Calculated properties

We ran PET-OMat-S+D3(BJ) (machine-learned potential) on GaIn3Se3S in P3m1, no. 156 (remark: without LO-TO splitting) and found that its highest Γ-point phonon frequency is 278 cm^-1. When cubic strontium disilicide (-4.5% equibiaxial strain in (111)) is calculated with GGA-PBEsol, the mean atomic volume is 21.4 A^3/atom. Experimentally, unstrained SrSi2 (P4332) has a volume of 23.04 Å³/atom (diffraction). When MoTaN2 in P6_3/mmc, no. 194 (+0.75% equibiaxial strain in (10-10)) is calculated with GGA-PBE, the mean atomic volume is 10.7 A^3/atom. We ran r2SCAN meta-GGA on ZnNa6Ge2 in C2/m, no. 12 (cell parameters taken from Na6ZnSn2) and found that its mean nearest-neighbor separation is 2.882 Å and its mean distance between the Ge site and its first-shell neighbors is 2.422 Å. When Cr2NbSi6 in C222, no. 21 (+2% equibiaxial strain in (001)) is calculated with GGA-PBE, the DOS within ~0.2 eV of EF is 0.430 states/eV per atom, the E_strain is 11.43 meV/atom and the ⟨σ∥⟩ (tension positive) is 6.952 GPa. We ran PW91 on a sheet of HfSnS4 and found that its E_vac − E_VBM is 6.56 eV. When TiZrHfN3 in Imm2, no. 44 (+1.5% uniaxial deformation along [100]) is calculated with GGA-PBEsol, the mean atomic volume is 11.0 A^3/atom. We ran MACE-MPA-0 (machine-learned potential) on Zn2Ca3O5 in R-3m, no. 166 and found that its modulus of rigidity (Hill average) is 37.43 GPa, its E_VRH is 102.3 GPa, its elastic tensor component C11 is 197.3 GPa, its elastic tensor component C12 is 108.1 GPa, its elastic tensor component C13 is 76.05 GPa and its elastic tensor component C33 is 237.1 GPa. When trimolybdenum phosphide in I-42m, no. 121 (-1.6% uniaxial deformation along [100]) is calculated with GGA-PBE, the DOS within ~0.4 eV of EF is 0.676 states/eV per atom. When SnGeSi2O8 in C2 (+3.6% biaxial strain in the (001) plane, other dimensions held) is calculated with GGA-PBEsol, the mean nearest-neighbor separation is 1.667 Å, the min. Ge–1NN distance is 1.741 Å and the maximum distance from Ge to its first-shell neighbors is 1.742 Å. When Sr2HfTiO6 in Pmm2 (-1.5% biaxial strain in the (001) plane) is calculated with GGA-PBE (remark: doubtful), the hole effective mass (harmonic mean over directions) is 1.275 m0. When Mn3Co3AsP2 in P-6 is calculated with GGA-PBEsol, the DOS within ~0.2 eV of EF is 0.577 states/eV per atom and the maximum local spin moment is 2.709 μ_B.